Pr2Ru3Ge5 (P4/mnc): calculated and measured properties

Volume. In the lab it is 17.77 Å³/atom (298 K, diffraction). Calculations give 17.75 Å³/atom with GGA-PBEsol and 18.17 Å³/atom with r²SCAN.